DFT results

Q: What does r²SCAN give for fluorite-type LuH2?
A: The cell volume per atom is 10.4 Å3/atom.
Experimentally, it has a volume of 10.62 Å³/atom (diffraction).

Q: What does PBE give for a (10-11)-oriented trigonal SrGe2 surface [P-3m1, no. 164]?
A: The work function is 3.41 eV.

Q: What does r2SCAN+rVV10, against HSE06's band edges give for a Se_{Br} center in orthorhombic MgInBr3 [Pnma, no. 62]?
A: The acceptor energy level EA measured from the top of the valence band is 1.15 eV and the trap depth of the deepest defect level, relative to the nearest band edge is 1.15 eV.

Task: estimate the RPBE result for the (001) surface of Co5Ir3P4 [P-42m].
Answer: adsorption energy of atomic nitrogen at the GGA-RPBE level -0.23 eV, adsorption energy of atomic oxygen at the GGA-RPBE level 0.26 eV and difference in energy of adsorption (N minus O) at the GGA-RPBE level -0.50 eV

Q: What does r2SCAN+rVV10 give for a (001)-oriented tetragonal KLiPt surface [P4/nmm, no. 129]?
A: The γ_surf is 0.26 J m⁻².

Task: estimate the r2SCAN hyperfine tensors result for NV⁻ in 3C-SiC with back Sn at (−0.7, −0.7, 0)% strain, 2.3% ¹³C and 2.1% ²⁹Si.
Answer: average number of nuclear-spin memories per center 0.538

Task: estimate the r2SCAN+rVV10 result for a (110)-oriented cubic ThRh surface [Pm-3m, no. 221].
Answer: γ_surf 1.08 J m⁻²

Task: estimate the r²SCAN result for tetragonal Pt4AuInP [P4/mmm, no. 123].
Answer: magnetic moment 0.00 μ_B/atom

Task: estimate the r2SCAN+rVV10 result for monoclinic LaI2 [C2/m, no. 12].
Answer: calculated bandgap energy 0.39 eV
Experiment gives LaI2 (I4/mmm) a band gap of 0 eV (metallic, no gap).

Q: What does PBEsol give for TiN on nitride planes Al·Al·Al·Al·Al·Al·Al·Al·Ga·Ga·Ga on GaN at −1% strain, In in channel plane 2 (remark: planes in order from the GaN)?
A: The sheet concentration Ns is 15.4 10¹²/cm², the barrier height (mean) is 1.78 eV, the minimum nitride-plane buckling is 0.58 Å, the depth of the electron gas is 3.64 Å and the energy splitting between quantized subbands is 0.919 eV.

Q: What does PBE give for a (001)-oriented AuCd-type MoPt surface?
A: The γ_surf is 2.17 J m⁻².

Task: estimate the r²SCAN result for Si: silicon with 1 C and 1 Si added, in charge state +2, structure 22f941.
Answer: energy relative to the starting structure 0.04 eV

Q: What does r²SCAN give for LiLaNH [P3m1]?
A: The cell volume per atom is 16.5 Å3/atom.

Task: estimate the r2SCAN+rVV10 result for trigonal Pt3Pb2 [P-3m1, no. 164].
Answer: calculated density 15.94 g/cm^3, atomization energy per atom 5.03 eV per atom and DOS at the Fermi level 0.393 per eV per atom

Q: What does r2SCAN+rVV10 give for tetragonal HfBr2F2 [P4/mmm, no. 123]?
A: The calculated density is 4.19 g/cm^3, the E_hull (compound itself excluded from the hull) is 103 meV/atom and the atomization energy per atom is 5.03 eV per atom.

Task: estimate the VASP (RPBE) result for Pt/Ru(0001), 90 °C.
Answer: E_exch with layer 2 (minimum) 0.61 eV, temperature for thermal desorption 318 K and fractional surface coverage (θ) of CO 0.25 ML

Task: estimate the r²SCAN result for tetragonal CuGa2AsS2 [I-4m2, no. 119].
Answer: calculated density 4.74 g/cm^3, E_hull (compound itself excluded from the hull) 39 meV/atom and atomization energy per atom 3.65 eV per atom

Task: estimate the r²SCAN result for monoclinic Zr2AlC [C2/m, no. 12].
Answer: formation enthalpy -0.72 eV per atom

Task: estimate the HSE06 result for orthorhombic SrBe2Si2O7 [Pmn21, no. 31].
Answer: calculated bandgap energy 7.36 eV

Task: estimate the HSE06+D3 result for ScHfO2Br2 [Pmm2].
Answer: cell volume per atom 19.6 Å3/atom

Q: What does rev-vdW-DF2 give for tetragonal Ag2MgF4 [I4/mmm, no. 139]?
A: The magnetic moment is 0.00 μ_B/atom.

Q: What does r2SCAN+rVV10 give for Sr2InN [Pm]?
A: The largest atomic magnetic moment is 0.03 μ_B, the saturation magnetisation μ_0M_s is 0.02 T and the magnitude of the spin polarization at the Fermi level is 11 %.

Q: What does r2SCAN+rVV10 give for Cs5Ca2Sn2Cl13 [I4mm]?
A: The calculated density is 3.26 g/cm^3, the E_hull (compound itself excluded from the hull) is 18 meV/atom and the atomization energy per atom is 3.67 eV per atom.

Task: estimate the PBE result for the dimer-reconstructed surface with NC–Si–NH–Si(NH)–F units at an applied strain of −1%.
Answer: combined strain and steric hindrance energy 1.08 eV per dimer and ionization energy (IE) 6.51 eV